DFT results

Formula	Symmetry	System	Method	Remark	Result	experimental value
SnGeSi	P3m1	-3% [112̄0] uniaxial strain	PBE+D3(BJ)	-	cell volume per atom 25.6 Å³/atom	-
Tl₂Y₂S₃O	Pm	biaxially strained by +2% in the (001) plane	DFT (PBEsol)	-	longest Y bond length in the first coordination shell 2.263 Å; lattice strain perpendicular to the (001) planes -1.664 %	-
Al5PAs4	I-4	-4.5% biaxial strain in the (001) plane	DFT (PBEsol)	without LO-TO splitting	highest phonon wavenumber at q = 0 (without LO–TO splitting) 438 cm^-1	-
PdReSe2Te2	Pm	on the lattice of PtReSe2Te2	rev-vdW-DF2	-	density of electronic states g(E) within roughly 0.2 eV on either side of the Fermi level 0.562 states/eV per atom	-
barium boride BaB₆	Pm3̄m	biaxially strained by -3.6% in the (110) plane	PET-OMAD-S+D3(BJ) (machine-learned potential)	without LO-TO splitting	highest phonon wavenumber at q = 0 (without LO–TO splitting) 1241 cm^-1	-
TaSi4C5	R3m	-	SevenNet-0 (machine-learned potential)	-	lowest optical phonon frequency at Γ (imaginary shown as negative) 79.70 cm^-1	-
hexagonal GaS	-	+1.5% [11̄00] uniaxial strain	GLLB-SC	-	computed VBM–CBM gap 2.48 eV	unstrained GaS (P63/mmc): band gap = 2.55 eV (derivative of transmittance and reflectance spectra)
barium lead titanium oxide Ba₂PbTiO₆	Fm3̄m	-	r2SCAN meta-GGA	-	cell volume per atom 14.2 Å³/atom	-
γ′-AlPt₃	-	-	DFT (PBE)	-	density of electronic states g(E) within roughly 0.4 eV on either side of the Fermi level 0.574 states/eV per atom	-
CaSb2	P21/m	-	DFT (PBEsol)	doubtful	density of electronic states g(E) within roughly 0.2 eV on either side of the Fermi level 0.336 states/eV per atom	-
MnCo₂ intermetallic	P3̄m1	at p = 7.5 GPa	r2SCAN meta-GGA	-	density of electronic states g(E) within roughly 0.2 eV on either side of the Fermi level 1.439 states/eV per atom; mean Fermi speed 3.068 10⁵ m/s	-
TlFeSe₂O₈	P321	-	PBE+U	-	cell length a 5.254 Å; c lattice constant 8.670 Å	-
Cd₂InSbO₂	I4/mmm	-	WC	-	cell volume per atom 18.5 Å³/atom	-
lead zirconium titanium oxide Pb₂ZrTiO₆	Pmm2	-	MACE-MPA-0 (machine-learned potential)	without LO-TO splitting	highest phonon wavenumber at q = 0 (without LO–TO splitting) 739 cm^-1	-
SnCdSTe	R3m	-	DFT (PBE)	-	cell volume per atom 26.8 Å³/atom	-
bismuth ruthenium oxide BiRuO₃	R3m	-	MACE-MPA-0 (machine-learned potential)	-	cell volume per atom 13.5 Å³/atom	-
WSeTe	P6̄m2	biaxially strained by -0.75% in the (0001) plane	r²SCAN+D3(BJ)	-	average electron effective mass 0.44 m₀	-
In2GaP3	Imm2	+1.5% uniaxial strain along [100]	HSE06@PBE	-	computed VBM–CBM gap 1.75 eV	-
titanium tin oxide TiSn₃O₈	Immm	-	DFT-LDA	-	average electron effective mass 0.29 m₀	-
corundum-type In2O3	R-3c	+1% biaxial strain in the (10-10) plane, other dimensions held	SevenNet-0 (machine-learned potential)	-	total energy per atom referenced to zero strain 2.596 meV per atom; direction-averaged in-plane stress σ_ip (positive for tension) 3.082 GPa	-
vacancy-ordered double perovskite Cs₂PtBr₆	Fm3̄m	-	DFT (PBEsol)	-	ρ 5.220 g/cm3; average nearest-neighbor distance 2.761 Å; cell length a 10.62 Å; average distance from the Br site to its first coordination shell 2.476 Å	a = 10.63 Å (K2PtCl6 type, cubic, X-ray powder diffraction)
lanthanum bismuth indium oxide LaBiIn₂O₆	P3̄m1	biaxially strained by -1.6% in the (0001) plane	DFT (PBEsol)	-	lattice strain perpendicular to the (0001) planes 1.996 %	-
InAl₂As₂Sb	Imm2	-	PET-OMAD-S (machine-learned potential)	-	lowest optical phonon frequency at Γ (imaginary shown as negative) 54.20 cm^-1	-
Ga4Te3S	P3m1	-2% biaxial strain in the (0001) plane	PBE0@PBE	-	computed minimum vertical band gap 1.656 eV	-
Sn2Ge2SeTe3	Pm	-0.5% biaxial strain in the (001) plane	rev-vdW-DF2	-	total energy per atom referenced to zero strain 0.355 meV per atom; direction-averaged in-plane stress σ_ip (positive for tension) -0.364 GPa	-
RbW2O6	Fm-3m	+3% biaxial strain in the (001) plane, other dimensions held	DFT (PBEsol)	-	density of electronic states g(E) within roughly 0.2 eV on either side of the Fermi level 0.158 states/eV per atom; total energy per atom referenced to zero strain 39.64 meV per atom; direction-averaged in-plane stress σ_ip (positive for tension) 15.32 GPa	-
Cd3HgS3Se	Pm	+3% uniaxial strain along [001], other dimensions held	DFT (PBEsol)	-	total energy per atom referenced to zero strain 5.218 meV per atom; uniaxial stress σ (positive in tension) 2.367 GPa	-
Y2ScAlO6	P-6m2	-	DFT (PBE)	-	average electron effective mass 0.91 m₀	-
molybdenum selenide MoSe₂	-	sheet, +1% equibiaxial in-plane strain	revPBE	without LO-TO splitting	highest phonon wavenumber at q = 0 (without LO–TO splitting) 329 cm^-1	-
alpha-quartz SiO₂	-	-	DFT (PBEsol)	-	cell volume per atom 12.9 Å³/atom	volume = 12.56 Å³/atom (diffraction)
CaMgNCl	I4̄m2	-	DFT (PBE)	-	average electron effective mass 0.23 m₀	-
Al₅P₂As₂Sb	I4̄m2	-	SCAN	-	average electron effective mass 0.36 m₀	-